Computed values

ZnTe, -1% biaxial strain in the (001) plane; PBEsol; energy relative to the unstrained cell: 1.412 meV/atom; mean in-plane stress, positive in tension: -0.698 GPa
CoPd3Bi4 (Cmc2_1); PBE; lattice constant a: 8.802 Å; lattice constant b: 7.340 Å; lattice constant c: 10.54 Å
NiY2O4 (I4/mmm); MACE-MPA-0 (machine-learned potential) (remark: without LO-TO splitting); top optical phonon: 756 cm-1
LaLuAl2O6 (R32); r2SCAN+D3(BJ)-ATM; volume: 10.4 Å³/atom
HfSSe (P-3m1), at 2 GPa; LDA (remark: without LO-TO splitting); top optical phonon: 331 cm-1
Ge2ZrHfO6 (Pmm2); optB88-vdW (remark: doubtful); hole mass (harmonic mean over directions): 0.788 m_e
Sn3Ge5 (Cm), +4.5% shear strain between [010] and [100]; GFN1-xTB (tight binding); energy relative to the unstrained cell: -5.267 meV/atom; shear stress: 1.274 GPa
HfZrSn2O8 (P2); r2SCAN; volume: 12.1 Å³/atom
wurtzite MgO (P6_3mc), on the lattice of ZnO; PET-OMAD-S (machine-learned potential); lowest optical phonon at the zone centre (negative if imaginary): 161.6 cm⁻¹
InGaP2 (P3m1), -1.2% biaxial strain in the (0001) plane; PBEsol (remark: without LO-TO splitting); top optical phonon: 358 cm-1; vs observed: unstrained InGaP2 (alloy, F-43m): highest zone-centre phonon = 372 cm⁻¹ (infrared transmission)
Cr6AlSi (Pm-3); PBE; density: 6.467 g/cm³; mean distance to the nearest neighbour: 2.311 Å; lattice constant a: 4.551 Å; mean distance from the Cr site to its 14 nearest neighbours: 2.644 Å
TiWAl6 (C2/m); LDA; density of states within about 0.2 eV of the Fermi level: 0.255 states/eV per atom
MgZnO2 (I4_1/amd); rigid-ion Morse (force field); volume: 9.3 Å³/atom
diopside (CaMgSi2O6), +1% biaxial strain in the (001) plane; HSE06@PBE; calculated band gap: 7.14 eV
tetragonal rutile SnO2; PBEsol; mean electron mass: 0.18 m_e; vs observed: electron mass = 0.3 m_e (density-of-states)
β-Sn3N4 (P63/m); PBEsol; lowest optical phonon at the zone centre (negative if imaginary): 32.05 cm⁻¹
HfZrNbN3 (Imm2), -2% uniaxial strain along [100]; LAK; density of states within about 0.2 eV of the Fermi level: 0.308 states/eV per atom
V2N (P4_2/mnm); MACE-MPA-0 (machine-learned potential); elastic constant C11: 301.8 GPa; elastic constant C12: 332.8 GPa; elastic constant C13: 191.8 GPa; elastic constant C33: 409.6 GPa; elastic constant C44: 124.2 GPa
Ti2Cl3Br3, sheet; LDA; largest spin moment on one atom: 0.853 μB
Ta3Hf2ZrSb2 (Pm); PBEsol; density of states within about 0.2 eV of the Fermi level: 1.091 states/eV per atom
B3 ZnO, -3% biaxial strain in the (110) plane; PET-OMat-S (machine-learned potential); volume: 12.0 Å³/atom; vs observed: unstrained ZnO (P63mc): volume = 11.90 Å³/atom (293 K, diffraction)
SnSi4C5 (P3m1), +3% uniaxial strain along [1-100]; HSE06@PBE; calculated smallest direct gap: 3.422 eV
Pb2NiWO6 (Fm-3m), -2% uniaxial strain along [001]; r2SCAN; mean electron mass: 2.08 m_e
WAl2 (Fm-3m); r2SCAN; density of states within about 0.2 eV of the Fermi level: 1.007 states/eV per atom; mean Fermi velocity: 4.197 10⁵ m/s
TaV2N3 (Cm); PBEsol; energy of formation: -1.35 eV/atom
LuBaPI2 (P-6m2), at 6 GPa; rVV10 (remark: doubtful); mean electron mass: 1.12 m_e
HfSiO4 (P-6m2); PET-OMat-S (machine-learned potential); volume: 23.3 Å³/atom; vs observed: HfSiO4 (I41/amd): volume = 10.73 Å³/atom (diffraction)
3R-AgAlO2; r2SCAN (remark: doubtful); hole mass (harmonic mean over directions): 1.285 m_e
VMoTe4 (P-6m2), on the lattice of WMoTe4; PBE; largest spin moment on one atom: 1.306 μB
CaSrTi2O6 (Amm2), -1% biaxial strain in the (001) plane; PBE0; calculated band gap: 4.32 eV
FeNiB2 (Amm2), +2% uniaxial strain along [010]; PBEsol; density of states within about 0.2 eV of the Fermi level: 0.442 states/eV per atom; mean Fermi velocity: 3.104 10⁵ m/s; spin polarisation near the Fermi level: 5.40 %; largest spin moment on one atom: 0.992 μB; energy relative to the unstrained cell: 2.270 meV/atom; uniaxial stress, positive in tension: 4.675 GPa
Be2Ge (Fm-3m); r2SCAN (remark: without LO-TO splitting); top optical phonon: 376 cm-1